Computed values

With revPBE, we obtain for hexagonal WSiC2 in P63mc, no. 186 (remark: doubtful: it includes the strain energy of another functional's geometry) a formation energy of 0.27 eV per atom.
Calculations on AlB2-type LuB2 in P6/mmm with PW91 yield a calculated band-gap energy of 0.00 eV.
Calculations on B2 NiAl in Pm-3m, no. 221 with PBE yield a volume per atom of 12.1 Å3/atom. In the lab, it shows a volume of 11.96 Å³/atom (diffraction).
Calculations on rhombohedral Y2B in R-3m, no. 166 with PBEsol yield a D(E) averaged from about 0.2 eV below to about 0.2 eV above EF of 1.786 states/eV per atom, an average electron speed at the Fermi level of 1.805 10⁵ m/s, a directionally averaged bare plasma frequency of 3.216 eV, a Drude ħω_p (ab-plane component) of 3.531 eV, a Drude plasma energy ħω_p along the c axis of 2.467 eV and a product of resistivity and electron mean free path, averaged over directions of 10.34 10⁻¹⁶ Ω m².
With HSE06@PBE, we obtain for cubic ZnTe (ε_biax = +0.8% in the (001) plane) a calculated Eg (direct) of 2.150 eV. In experiments on unstrained ZnTe (F-43m), the band gap is 2.26 eV (bulk).
With PBEsol, we obtain for La2O2Se in P-3m1 a cell length a of 4.046 angstrom, a lattice parameter c of 7.093 angstrom, a density ρ of 6.420 g/cm³, a ⟨dNN⟩ of 2.531 angstrom and an average distance between Se and its 6 nearest neighbours of 3.102 angstrom. Measurements on it find a = 4.07, c = 7.124 Å (diffraction).
With LDA, we obtain for fluorite-type LaH2 in Fm-3m a D(E) averaged from about 0.2 eV below to about 0.2 eV above EF of 0.312 states/eV per atom, an average electron speed at the Fermi level of 5.149 10⁵ m/s, a Voigt–Reuss–Hill shear modulus of 32.76 GPa, a VRH-averaged elastic modulus E of 85.02 GPa, a stiffness matrix element C11 of 94.87 GPa and a stiffness matrix element C12 of 57.59 GPa.
With LDA, we obtain for rhombohedral ScGaN2 in R-3m, no. 166 (at 8 gigapascals) a harmonic mean of the directional hole effective masses of 0.658 m₀.
Calculations on cubic Li4HI3 in Pm-3m, no. 221 with PBEsol (remark: doubtful: the cell and its end members may not have kept one structure) yield an energy of mixing ΔE_mix (reference states: LiH and LiI, both in space group Fm-3m) of 168.9 meV atom⁻¹.
With PBEsol, we obtain for tetragonal TiVC2 in P4/mmm, no. 123 a bulk modulus B of 295 GPa.
With r2SCAN, we obtain for hexagonal Zr2TaSbN4 in P-6m2, no. 187 a formation energy of -0.96 eV per atom.
With PBEsol, we obtain for rhombohedral Ba2CuO2Cl in R-3m, no. 166 (+0.5% [0001] uniaxial strain) a calculated band-gap energy of 2.31 eV.